Calculated properties

RS-DDH+SOC run on Ag₂MgSiS₄ (I4̄2m, No. 121) finished: computed bandgap energy = 2.90 eV
DD-RSH-CAM run on GeSi₇C₈ (P4̄m2, No. 115), in the SnSi₇C₈ lattice finished: computed bandgap energy = 2.45 eV
r²SCAN+D3(BJ) run on 2H-WSe2 (P63/mmc), +1.5% shear strain between [11-20] and [0001] finished: computed bandgap energy = 1.12 eV [experimental value: unstrained WSe2 (layer-type, P63/mmc): band gap = 1.2 eV]
HSE run on intermetallic TiAu₂ (I4/mmm, No. 139), ε_biax = +2.4% in the (100) plane, all other strains zero finished: computed bandgap energy = 0.00 eV
GW (G0W0 from r²SCAN) run on H2AlCl5 (P1) finished: computed bandgap energy = 8.86 eV
HISS run on Ba2ZnCuP2 (P-6m2) finished: computed bandgap energy = 0.00 eV
revPBE0+SOC run on magnesium cadmium selenide Mg₃CdSe₄ (R3̄m, No. 166), in the Mg₃ZnSe₄ lattice finished: computed bandgap energy = 2.61 eV
HSE run on Cu2GeSSe2 (Cmc21), +2.4% biaxial strain in the (010) plane finished: computed bandgap energy = 0.91 eV
PBEsol+SOC run on Pd2AuZn3 (P4/mmm), at 5 GPa finished: computed bandgap energy = 0.00 eV
LDA run on thallium indium chloride TlInCl₃ (R3, No. 146), under biaxial strain of +1.5% in the (0001) plane finished: computed bandgap energy = 1.83 eV
HSE run on cadmium zinc oxide CdZnO₂ (P6₃/mmc, No. 194) finished: computed bandgap energy = 1.85 eV
HSE run on gallium aluminum nitride GaAl₃N₄ (Cm, No. 8), under biaxial strain of -0.5% in the (001) plane finished: computed bandgap energy = 4.96 eV [experimental value: Al0.75Ga0.25N (alloy, wurtzite, P63mc): band gap = 5.25 eV (film, 300 K, deep-UV photoluminescence)]
HSE run on Be3Zn2Se5 (R3m) finished: computed bandgap energy = 3.17 eV
HSE run on MgY2Al (Immm) finished: computed bandgap energy = 0.00 eV
RS-DDH run on potassium lanthanum fluoride KLaF₄ (P4/mmm, No. 123), in the RbLaF₄ lattice finished: computed bandgap energy = 11.01 eV
r²SCAN run on copper oxide Cu₂O₃ (Fdd2, No. 43), in the Ag₂O₃ lattice finished: computed bandgap energy = 0.19 eV
AM05 run on Zn₂HgCdMg₂Te₆ (P2, No. 3) finished: computed bandgap energy = 0.35 eV
N12 run on WSTe (R3m, No. 160), under biaxial strain of -1% in the (0001) plane finished: computed bandgap energy = 0.71 eV
RS-DDH run on Mg₄SbPN₆ (Cm, No. 8) finished: computed bandgap energy = 4.04 eV
WC run on barium magnesium oxide BaMg₂O₃ (Immm, No. 71), under biaxial strain of -2.25% in the (010) plane finished: computed bandgap energy = 3.13 eV
GGA-PBEsol run on magnesium calcium oxide Mg₃CaO₄ (Pmmm, No. 47) finished: computed bandgap energy = 3.97 eV
AM05 run on ZnV2Ga4 (I4/mmm), on the lattice of MgV2Ga4 finished: computed bandgap energy = 0.00 eV
MN12-SX run on intermetallic TaMoAuPt (Pmmm, No. 47) finished: computed bandgap energy = 0.00 eV
TPSS run on CdSiN2 (I-42d) finished: computed bandgap energy = 1.71 eV
r²SCAN run on CuSrTeF (P4/nmm, No. 129), uniaxial strain ∥ [100]: -1.2% finished: computed bandgap energy = 1.84 eV
HSE12s run on intermetallic AlCd (P3̄m1, No. 164), 2:2 superlattice finished: computed bandgap energy = 0.00 eV
HSEsol run on Sc2AlN3 (P-3m1), -1.5% biaxial strain in the (0001) plane, other dimensions held finished: computed bandgap energy = 1.29 eV
HSEsol run on AlGa₂N₂P (P3m1, No. 156), under biaxial strain of -1% in the (112̄0) plane finished: computed bandgap energy = 0.00 eV
MS-B86bl run on yttrium aluminum gallium carbide Y₆AlGaC₂ (Fm3̄m, No. 225) finished: computed bandgap energy = 0.00 eV
SCAN run on hafnium cobalt nickel silicide HfCoNiSi₃ (R3m, No. 160), under biaxial strain of +0.5% in the (0001) plane finished: computed bandgap energy = 0.00 eV
LDA run on tin silicide SnSi₇ (Amm2, No. 38) (remark: doubtful: the gap is so narrow that the bands may be crossed or inverted) finished: computed bandgap energy = 0.08 eV
HSE12 run on sodium lithium antimonide NaLi₂Sb (Fm3̄m, No. 225) finished: computed bandgap energy = 1.43 eV